compound	symmetry	system	functional	cell volume per atom [Å^3/atom]	measured
CsPbBr3	P4/mbm	-1% uniaxial strain along [001]	DFT (r2SCAN)	41	unstrained CsPbBr3 (Pnma): volume = 39.83 Å³/atom (diffraction)
Ni2AuIn4	R-3m	-	hybrid DFT (HSE06)	20	-
W3TaSi8	Cmmm	-	DFT (r2SCAN)	14	-
CuSrSF	P4/nmm, no. 129	uniaxial [001] strain of -1.2%	DFT (PBEsol)	16	unstrained CuSrSF (P4/nmm): volume = 16.94 Å³/atom (diffraction)
InAlPt2Ta2	P-4m2, no. 115	-	DFT (LDA)	19	-
Al3Cu2Eu	P6/mmm, no. 191	-	PET-OMat-S (machine-learned potential)	18	-
Ag3Ni2Y3	P-62m, no. 189	-	DFT (PBEsol)	20	-
TiV2CrN4	P2/m	-	MACE-MPA-0 (machine-learned potential)	9	-